DFT results

KRbSe2O8F2 [P1] ((010)-plane biaxial strain: -3%) was studied in PET-MAD-S 1.6 (machine-learned potential), where its cell volume per atom equals 15.6 Å^3/atom.
Within PBEsol, MnCrP2 [P63/mmc] is found to have a cell volume per atom of 11.9 Å^3/atom.
Experiment gives C14H12N2O4 (P-1) at ambient pressure a volume of 9.71 Å³/atom (173 K, diffraction). Within r2SCAN+D3(BJ), C14H12N2O4 [P-1] (at 6 GPa) is found to have a cell volume per atom of 7.3 Å^3/atom.
Ni5Ag2Sn intermetallic [I4/mmm] was studied in SevenNet-0 (machine-learned potential), where its cell volume per atom equals 13.6 Å^3/atom.